DFT results

We ran DFT-PBE on PrNi2Sb2 (P4/nmm) and found that its atomic volume is 20 A^3/atom.
We ran DFT (r2SCAN) on In2Al3BN6 (Cm) and found that its atomic volume is 11 A^3/atom.
When HfZr3O8 (C2/m) is calculated with SevenNet-l3i5 (machine-learned potential), the atomic volume is 11 A^3/atom.
In experiments on unstrained PbTe (Fm-3m), the volume is 33.73 Å³/atom (diffraction). We ran GFN1-xTB (tight binding) on rock-salt PbTe (Fm-3m) (+2% uniaxial strain along [001]) and found that its atomic volume is 31 A^3/atom.